First-principles data

| Crystal | Space group | System | Functional | Remark | Result | experimental value |
|---|---|---|---|---|---|---|
| RuBaAs2 | No. 166 | - | r2SCAN+SOC | - | ΔHf -0.65 eV per atom | - |
| Hf3NbC2N2 | P4/mmm | - | PET-OMat-S (machine-learned potential) | without LO-TO splitting | highest phonon wavenumber at q = 0 (without LO–TO splitting) 586 cm⁻¹ | - |
| InZn2NO2 | No. 36 | - | PBEsol | doubtful: the gap is so narrow that the bands may be inverted | CBM effective mass 0.05 mₑ | - |
| PbGeTeO6 | P312 | - | SevenNet-0 (machine-learned potential) | - | C44 32.37 GPa; Voigt-Reuss-Hill Poisson ratio ν_VRH 0.312; longitudinal sound velocity vl (polycrystalline) 4.795 km/s; polycrystalline transverse sound velocity 2.505 km/s; θD from elastic constants 344.0 K | - |
| Zn2CdSeTe2 | No. 3 | under uniaxial strain of +2.4% in the [010] direction | PBEsol | doubtful: the gap is so narrow that the bands may be crossed or inverted | theoretical minimum vertical band gap 0.359 eV | - |
| delta′-niobium(III) nitride | - | - | PBEsol | - | bulk modulus K 343 GPa | NbN (hexagonal epsilon-NbN, P63/mmc): bulk modulus 360 GPa (powder, synchrotron XRD in diamond-anvil cell) |
| TaMo2Pt | Ama2 | - | OFR2 | - | average DOS within approximately ±0.2 eV of the Fermi level 1.054 states/eV per atom | - |
| BiKO2 | No. 15 | (010)-plane biaxial strain: +3% | PBEsol | - | theoretical band-gap energy 1.67 eV | - |
| Y2Ge | No. 166 | - | LAK | - | theoretical band-gap energy 0.00 eV | - |
| PbFe | No. 191 | - | r2SCAN+rVV10 | - | cell volume per atom 20.2 Å³/atom | - |
| MgZr3O | Pm-3m | - | MACE-MPA-0 (machine-learned potential) | - | ΔHf -1.09 eV per atom | - |
| Li2Ga2SSe3 | C2 | - | HSEsol | - | CBM effective mass 0.26 mₑ | - |